At the r2SCAN meta-GGA level, Pt_Cu in La2CoCuC (P4/mmm) (substitution level 1/6) shows a unit-cell parameter a of 5.312 Å, a c-axis lattice parameter of 3.600 Å, a mean distance between the dopant and its 8 nearest neighbours of 3.172 Å and a change in cell volume per atom of 0.037 %. According to HSE06 hybrid DFT, V5Cr (10-10) (P63/mmc) (slab thickness = 12.8 Å) (remark: doubtful: it includes the strain energy of another functional's geometry) has a surface energy of 2.9 J m⁻². At the OFR2 level, La_i⁰ in La2Zn5Sn (P21/m) (32-atom host supercell) shows a density of states N(E) averaged over approximately E_F ± 0.4 eV of 0.453 states/eV per atom. In the lab, HgTe (F-43m) shows a bulk modulus of 42.3 GPa. At the PET-MAD-S 1.6 (machine-learned potential) level, rock-salt HgTe (Fm-3m) shows an incompressibility of 52 GPa.